First-principles data

[DFT (r2SCAN)] rubidium calcium fluoride (space group Pm3̄m, No. 221): crystal density = 3.44 g cm⁻³, energy above the lowest-energy combination of other phases = -8 meV per atom, cohesive energy of the solid = 4.81 eV atom⁻¹; vs expt.: density 3.429 g/cm³ (cubic perovskite, 298 K, X-ray density)
[band alignment in G0W0 (on r2SCAN's bands)] InSbO4 (space group Cmmm), (100) surface: G₀W₀ ionisation potential (IP) = 9.10 eV, depth of the G0W0 conduction band minimum below the vacuum level at the most stable surface = 6.10 eV
[DFT-PBEsol] Y₂Al₅C₅ (space group P6̄m2, No. 187): computed bandgap = 0.00 eV
[hybrid DFT (HSE06)] Ba₂Mg₄Bi₃Sb (space group P3m1, No. 156): computed minimum direct band gap = 1.29 eV, crystal density = 5.52 g cm⁻³, energy above the lowest-energy combination of other phases = 1 meV per atom
[our DFT code (PBEsol)] MoSe2: monolayer MoSe2 with 1 F, 1 Mo and 1 O added, and 1 Se removed, structure 68348e: net change in energy since the start = -2.62 eV
[r2SCAN+rVV10] Ba₂Pt (space group Fm3̄m, No. 225): volume = 36.5 Å^3/atom
[DFT (r2SCAN)] RbAu₄Sn₅(100) (space group I4̄, No. 82): specific surface energy = 0.40 J m⁻²
[DFT (r2SCAN)] Pd₅CdAs (space group P4/mmm, No. 123): net spin moment = 0.00 μB/atom
[DFT (r2SCAN)] EuScS₂ (space group R3̄m, No. 166): volume = 20.9 Å^3/atom
[hybrid DFT (HSE06)] TlCa₂BiO₆ (space group R3, No. 146): computed bandgap = 1.79 eV
[r2SCAN, harmonic] Li₇AlTa₂O₁₀ (space group P1̄, No. 2): lowest zone-centre optical mode frequency calculated with r2SCAN (negative if imaginary) = 102 1/cm, r2SCAN wavenumber of the highest optical mode at Γ excluding the non-analytical term = 794 1/cm, r2SCAN frequency of the softest cell-doubling mode (imaginary shown as negative) = 53 1/cm, wavenumber of the largest imaginary mode at the r²SCAN level (written as negative, 0 if absent) = 0 1/cm, maximum phonon energy ħω_max (r²SCAN) = 847 1/cm, average phonon frequency ⟨ω⟩ calculated with r2SCAN = 399 1/cm
[PBE surface energies in the Wulff construction] RhBe (B₂) for Be richness = 0.6: fractional area of the dominant facet family = 77.9 %
[VASP (PBEsol)] ZnTe doped to 10^16.89 cm⁻³ with phosphorus and grown at 1000 °C with the anion chemical potential a fraction 0.31 of the way from the anion-poor to the anion-rich limit: log10 hole carrier concentration (cm-3) = 18.61, thermal ionisation energy of the acceptor = 0.0447 eV, common logarithm of the solubility per cubic centimeter = 20.28, thermodynamic supersaturation = -1.25 eV
[r2SCAN+rVV10] Li₂TlCl₃(010) (space group Immm, No. 71): ionization potential = 6.60 eV
[DFT (r2SCAN)] Lu2Co2Ga10H (space group I4mm), no spin: computed bandgap = 0.00 eV
[DFT (r2SCAN)] NiCu2Zn3 (space group P-3m1): net spin moment = 0.00 μB/atom
[DFT (r2SCAN)] KNa₂ (space group P6₃/mmc, No. 194): heat of formation = 0.00 eV atom⁻¹; vs expt.: formation enthalpy -3.13 kJ/mol, or -0.0108 eV/atom (C14)
[DFT-PBE] PaO₂F (space group P3̄m1, No. 164): computed minimum direct band gap = 3.34 eV
[DFT (r2SCAN)] YScNi (space group P-62m), species: H2: energy liberated on incorporation of H₂ = 2.40 eV per molecule, gravimetric H₂ uptake in the first step = 1.05 %
[DFT (r2SCAN)] Ba₂HfSiO₆ (space group Fm3̄m, No. 225): net spin moment = 0.00 μB/atom
[our DFT code (r2SCAN, Freysoldt)] HfO₂:Nb,Al with a 3-fold VO beside both dopants (Δμ(O) = −4 eV): first-electron thermal trap depth below the CBM = 1.94 eV, correlation energy U of the defect center = 0.515 eV, binding energy Eb = 0.787 eV
[DFT-PBE] PtBe(101̄2) (space group P6₃/mmc, No. 194): specific surface energy = 1.53 J m⁻²
[r2SCAN+rVV10] Li₂HgO₂ (space group I4/mmm, No. 139): net spin moment = 0.00 μB/atom
[DFT (r2SCAN)] VCr (space group Pm3̄m, No. 221): crystal density = 6.70 g cm⁻³, energy above the lowest-energy combination of other phases = 29 meV per atom, cohesive energy of the solid = 4.05 eV atom⁻¹, total density of states (TDOS) at EF = 0.96 per eV per atom
[r2SCAN+rVV10] Th₄H₃(NH₂)N₄ (space group P1, No. 1): crystal density = 8.67 g cm⁻³, energy above the lowest-energy combination of other phases = 43 meV per atom, cohesive energy of the solid = 5.67 eV atom⁻¹
[r2SCAN+rVV10] YInF₆ (space group Pmn2₁, No. 31): electron DOS mass = 0.62 m0, m*e along the lightest axis = 0.54 m0, electron effective mass in the heaviest direction = 0.71 m0, splitting between the lowest and next conduction bands at the conduction band minimum = 2.47 eV, valence-band DOS effective mass = 22.48 m0, minimum eigenvalue of the hole effective-mass tensor = 3.16 m0
[DFT (r2SCAN)] IrIn₂ (space group Fddd, No. 70): volume = 20.0 Å^3/atom
[r2SCAN+rVV10] CuZnBr₃ (space group C222, No. 21): computed bandgap = 1.66 eV
[r2SCAN+rVV10] potassium tetraselenoantimonate (space group Cmc2₁, No. 36): crystal density = 3.67 g cm⁻³, energy above the lowest-energy combination of other phases = -30 meV per atom, cohesive energy of the solid = 3.07 eV atom⁻¹
[PBEsol, harmonic] HP1-silicon disulfide: lowest Γ-point optical phonon frequency (PBEsol, negative if imaginary) = 69 1/cm, highest Γ-point phonon frequency without LO-TO splitting (PBEsol) = 594 1/cm, lowest cell-doubling zone-boundary phonon frequency from PBEsol (imaginary frequencies given as negative) = 15 1/cm, PBEsol frequency of the most unstable phonon mode (negative, or 0 if no mode is unstable) = 0 1/cm, upper edge of the PBEsol phonon spectrum = 611 1/cm, average phonon frequency (PBEsol) = 296 1/cm; vs expt.: SiS2 (bulk chain structure of edge-sharing tetrahedra, Ibam): highest zone-centre phonon 630 cm⁻¹ (Raman)
[r2SCAN+rVV10] CsCl-type thallium chloride(100): ionisation energy I at the semilocal level = 4.93 eV, electron affinity χ from a semilocal functional = 2.57 eV
[DFT-PBEsol] Tl knock-out event in InP at +1% lattice strain: Frenkel pair energy = 4.75 eV, relaxation volume of the defect pair = -4.37 Å^3